Computed values

* Mg2Cd2HgTe5 (space group Imm2), (100) plane strained biaxially by +0.8%: OFR2 calculated Eg^dir 1.094 eV
* Cu2Ga (space group P-3m1): PET-OMAD-S (machine-learned potential) (remark: without LO-TO splitting) highest phonon wavenumber at q = 0 (without LO–TO splitting) 215 1/cm
* Sr2AgMg (space group P4/mmm): GGA-PBEsol electronic DOS in a window of about ±0.2 eV centered on the Fermi energy 0.866 states/eV per atom, G_Hill 13.95 GPa, aggregate Young's modulus Y (VRH) 35.43 GPa, second-order elastic constant C11 43.66 GPa, second-order elastic constant C12 15.94 GPa, second-order elastic constant C13 20.34 GPa
* H4SnNBr3 (space group R3): MACE-MPA-0 (machine-learned potential) (remark: without LO-TO splitting) highest phonon wavenumber at q = 0 (without LO–TO splitting) 3222 1/cm
* Sr6Ca2N4Se (space group R3m), (0001) plane strained biaxially by +0.8%: r2SCANh calculated Eg^dir 0.928 eV
* Rb2MoI4Br2 (space group I4/mmm): r2SCAN+rVV10 net spin moment 0.22 μB/atom
* ordered Si0.25Ge0.75O2 (space group P-4), (001) plane strained biaxially by +2.4%: GGA-PBEsol E_strained − E_unstrained 2.057 meV per atom, ⟨σ∥⟩ (tension positive) 0.879 GPa
* In2GeSTe2 (space group Fmm2): PET-OMAD-S (machine-learned potential) atomic volume 25.5 Å3/atom
* Zr2S3Te (space group P3m1), +0.5% biaxial strain in the (0001) plane: r2SCAN+rVV10 lattice parameter a 3.763 Å, c-axis lattice parameter 12.23 Å, density 4.499 g/cm^3, average nearest-neighbor distance ⟨dNN⟩ 2.625 Å, minimum first-shell coordination distance d_min of S 2.542 Å, maximum first-shell S–neighbour separation r_max 2.588 Å
* TaNiSi (space group F-43m), (001) plane strained biaxially by +1%: HSE06 (remark: without LO-TO splitting) highest phonon wavenumber at q = 0 (without LO–TO splitting) 319 1/cm
* MoCo2B2 (space group I4/mmm): WC electronic DOS in a window of about ±0.2 eV centered on the Fermi energy 0.674 states/eV per atom
* LuGe2NbO8 (space group I-4): GGA-PBEsol orientationally averaged refractive index in the long-wavelength limit 2.318, double refraction (ne − no) -0.110
* Nb2WAu2 (space group I4/mmm): MACE-MPA-0 (machine-learned potential) enthalpy of formation -0.06 eV per atom
* reidite-type hafnium silicate, (110) plane strained biaxially by +1.2%: r²SCAN εs 14.4 [measured: unstrained HfSiO4 (amorphous): static permittivity = 11]
* Li6NBr3 (space group P-3m1): MACE-MPA-0 (machine-learned potential) enthalpy of formation -1.15 eV per atom
* La3GaO (space group Pm-3m): GGA-PBEsol Drude ħω_p (rms average over x, y and z) 4.180 eV, mean ρ0 × λ over crystal directions 15.64 10⁻¹⁶ Ω m², ν_VRH 0.284, polycrystalline longitudinal elastic wave velocity vl 4.252 km s⁻¹, polycrystalline shear wave velocity 2.333 km s⁻¹, Debye temperature ΘD from the average sound velocity 268.1 K
* Pt6CdAg3 (space group Pm): r2SCAN+SOC calculated VBM–CBM gap 0.00 eV
* ordered Ga0.4In0.6N (space group R3m): rMS-RPBEl atomic volume 14.2 Å3/atom
* Ga2S3 (space group Imm2): TASK calculated VBM–CBM gap 2.83 eV [measured: Ga2S3 (α): band gap = 3.42 eV (77 K, transmission and reflectivity)]
* Cd2Zn3SSe4 (space group R3m): GGA-PBEsol (remark: doubtful) average ε∞ 7.452, orientationally averaged refractive index in the long-wavelength limit 2.730
* Rh2Bi2SeS (space group P21): GGA-PBEsol (remark: doubtful) average ε∞ 31.42, orientationally averaged refractive index in the long-wavelength limit 5.606
* KYRuH6 (space group F-43m): r²SCAN electron effective mass 0.75 mₑ
* BeZn4SSe4 (space group R3m): GGA-PBEsol directionally averaged hole effective mass (harmonic mean) 0.290 mₑ, G_Hill 32.67 GPa, aggregate Young's modulus Y (VRH) 84.79 GPa, second-order elastic constant C11 118.5 GPa, second-order elastic constant C12 47.08 GPa
* Zr2Pd3Ag (space group P4mm): HSEsol calculated VBM–CBM gap 0.00 eV
* layered hexagonal MgMoN2, under uniaxial strain of +1% in the [0001] direction: GGA-PBEsol atomic volume 9.6 Å3/atom [measured: unstrained MgMoN2 (P63/mmc): volume = 9.68 Å³/atom (298 K, diffraction)]
* Hg2Cd3S2Te3 (space group R3m): GGA-PBEsol enthalpy of formation -0.31 eV per atom
* MgLaNi2Ge2 (space group P-3m1): r²SCAN density 6.677 g/cm^3, average nearest-neighbor distance ⟨dNN⟩ 2.594 Å, lattice parameter a 4.167 Å, c-axis lattice parameter 7.042 Å, mean distance d_avg of the 4 nearest atoms from the Ge site 2.461 Å
* Ca2Bi2O7 (space group P-1): GGA-PBEsol G_Hill 18.14 GPa, aggregate Young's modulus Y (VRH) 50.17 GPa, ν_VRH 0.383, polycrystalline longitudinal elastic wave velocity vl 4.065 km s⁻¹, polycrystalline shear wave velocity 1.769 km s⁻¹
* ScAlN2 (space group R-3m), +3% biaxial strain in the (0001) plane: HSE06 calculated Eg^dir 2.931 eV
* V2NiPt2Pd (space group Pmm2): HSE12 electronic DOS in a window of about ±0.4 eV centered on the Fermi energy 0.490 states/eV per atom, highest Gamma-point phonon wavenumber of the calculated cell 275.0 1/cm
* CaLaIn4 (space group Imm2): vdW-DF2 electronic DOS in a window of about ±0.2 eV centered on the Fermi energy 0.610 states/eV per atom
* ordered MgS0.5Se0.5 (space group P3m1): HSE06+BSE index of refraction at 589 nm (excitons included) 2.321